DFT results

NaBa2O6I (space group Fm-3m) by GGA-PBEsol (remark: without LO-TO splitting) -> highest optical phonon frequency at Γ 711 1/cm; vs measured: highest zone-centre phonon = 717 cm⁻¹ (powder, Raman spectroscopy)